We ran DFT-r2SCAN on KCaWReO₈ in I4₁/a and found that its V/N is 14.9 Å^3/atom.
In experiments on Ga (Cmcm), the volume is 18.63 Å³/atom (220 K, diffraction). We ran DFT-r2SCAN on Ga (gallium) in Fm-3m and found that its V/N is 17.9 Å^3/atom.
When CrMoO₃ in R3c is calculated with r2SCAN+U, the V/N is 10.8 Å^3/atom.
We ran DFT-r2SCAN on ZnSnO2F2 in Pmmm and found that its V/N is 11.9 Å^3/atom.
We ran DFT-r2SCAN on Na₂ZnSn₅ in Cc and found that its V/N is 28.3 Å^3/atom.
We ran DFT-r2SCAN on MgZn7O8 in Cm and found that its V/N is 11.8 Å^3/atom.
When Li₁₈ZnNi₃Mn₄(CO₃)₈F₁₈ in P-1 is calculated with DFT-r2SCAN, the V/N is 8.9 Å^3/atom.
We ran DFT-r2SCAN on CaTcRuGe₂ in I-4m2 and found that its V/N is 18.3 Å^3/atom.
When Cu₂ZnTi₂Ta₂O₁₂ in P1 is calculated with r2SCAN+U, the V/N is 11.1 Å^3/atom.
When Pt₅Te₄ in P2₁/c is calculated with DFT-r2SCAN, the V/N is 21.9 Å^3/atom.
We ran DFT-HSE06 on Na₂NiSi₁₇ in Imma and found that its V/N is 19.8 Å^3/atom.
When Zn₆Sn₅Sb₁₂ in I-43m is calculated with DFT-r2SCAN, the V/N is 35.0 Å^3/atom.